First-principles data

The (110) face of WFePt2 [No. 123] (5.8 Å film) was studied in HSEsol, where its computed VBM–CBM gap equals 0.0 eV. Within HSE06 hybrid DFT, the (010) face of NaO3 [No. 44] (16.2 Å film) is found to have a computed VBM–CBM gap of 0.0 eV. The (110) surface of TiAu2Cu [P4/mmm] (8.4 Å film) was studied in BEEF-vdW, where its computed VBM–CBM gap equals 0.0 eV. Within HISS, the (010) face of Mg2GeSiN4 [No. 31] (11.4 Å film) is found to have a computed VBM–CBM gap of 3.8 eV. CsRbInBiI6 [No. 146] was studied in HSE06 hybrid DFT, where its computed VBM–CBM gap equals 1.5 eV. Within HSE06+D3, an atomically thin sheet of PtSe2 [No. 166] (2 layers) is found to have a computed VBM–CBM gap of 1.4 eV. When PtSe2 (1T bilayer, P-3m1) is measured, the band gap is 0.62 eV (few layers, film, 2 layers, scanning tunneling spectroscopy). A sheet of In2Ga2Se3Te [Pm] (2 layers) was studied in r²SCAN+D3(BJ), where its computed VBM–CBM gap equals 1.1 eV. Within HSE06 hybrid DFT, Li2NbVSe4 [No. 187] is found to have a computed VBM–CBM gap of 0.5 eV. The (11-20) face of Li4BaAs2 [No. 166] (11.1 Å film) was studied in HSE06 hybrid DFT, where its computed VBM–CBM gap equals 1.5 eV. The (110) face of RhNi4 [No. 87] (11.9 Å film) was studied in HSE06 hybrid DFT, where its computed VBM–CBM gap equals 0.0 eV. Within r2SCAN meta-GGA, SrFe2NAs [Cmcm] is found to have a computed VBM–CBM gap of 0.0 eV. Within rVV10, an atomically thin sheet of NaAlP2Se6 [No. 5] (3 layers) is found to have a computed VBM–CBM gap of 1.7 eV. Within HSE06 hybrid DFT, the (11-20) surface of TaNb2C2 [R-3m] (6.3 Å film) is found to have a computed VBM–CBM gap of 0.0 eV. MgSn4Se5 [C2/m] was studied in HSE06 hybrid DFT, where its computed VBM–CBM gap equals 0.3 eV. Within HISS, the (001) face of ScFe4Si2 [No. 136] (7.4 Å film) is found to have a computed VBM–CBM gap of 0.0 eV. Within HSE06 hybrid DFT, Hf3Zn2 [P4/mmm] is found to have a computed VBM–CBM gap of 0.0 eV. Within HSE12s, δ′-NbN [P63/mmc] is found to have a computed VBM–CBM gap of 0.0 eV. Experiment gives NbN (Fm-3m) a band gap of 0 eV (a metal, no gap). The (001) surface of SrGeSe3 [C2/m] (9.4 Å film) was studied in MS-B86bl, where its computed VBM–CBM gap equals 2.0 eV. Within HSE06 hybrid DFT, an atomically thin sheet of GeI2 [No. 186] (1 layer) is found to have a computed VBM–CBM gap of 2.8 eV. Measurements on bulk GeI2 (P-3m1) find a band gap of 2.59 eV (optical measurement). Within r²SCAN+rVV10, the (101) surface of Sc3PdNi2 [P4/mmm] (12.0 Å film) is found to have a computed VBM–CBM gap of 0.0 eV. Within HISS, Au4AgGa [P2/m] is found to have a computed VBM–CBM gap of 0.0 eV. The (100) face of Ba3Pt7Ga2 [No. 12] (4.6 Å film) was studied in SOGGA, where its computed VBM–CBM gap equals 0.0 eV. Within HSE12+SOC, PdNi2B [No. 63] (remark: doubtful: it relaxed to a cell whose proportions differ from the given one's by over 8%) is found to have a computed VBM–CBM gap of 0.0 eV. Within vdW-DF3-opt1, PtTaNbS4Se2 [Cm] is found to have a computed VBM–CBM gap of 0.0 eV.